formula  symmetry  system  method  remark  result  experiment
lanthanum zirconium oxide (La2Zr2O7)  No. 12  -  r2SCAN  -  volume per atom 18.2 Å³ per atom  La2Zr2O7 (Fd-3m): volume 14.35 Å³/atom (diffraction)
ScZr2MgN  No. 123  -  r2SCAN  -  mass density 4.816 g cm⁻³; mean nearest-neighbor separation 2.437 angstrom; lattice constant a 4.521 angstrom; lattice parameter c 4.482 angstrom; average Mg-site bond length (12 nearest neighbors) 3.188 angstrom  -
GeSi5  No. 44  uniaxial strain ε = -0.75% along [010]  PBEsol  without LO-TO splitting  highest phonon wavenumber at q = 0 (without LO–TO splitting) 503 1/cm  -
CsLuO2  No. 166  -  PET-MAD-S 1.6 (machine-learned potential)  -  bulk modulus K 85 GPa  -
TaSi  No. 62  -  HSE06  -  DOS within ~0.2 eV of EF 0.406 states/eV per atom  -
NaLiSeO4  No. 216  -  LAK  -  enthalpy of formation -1.40 eV per atom  -
TiSi3C4  P3m1  -  PBEsol  -  bulk modulus K 204 GPa  -
SrAu2AgZn2  No. 12  -  r2SCAN  -  lattice constant a 7.759 angstrom; b-axis length 4.497 angstrom; lattice parameter c 7.099 angstrom; mass density 9.656 g cm⁻³; mean nearest-neighbor separation 2.763 angstrom; avg. distance from Sr to its 14 NNs 3.419 angstrom  -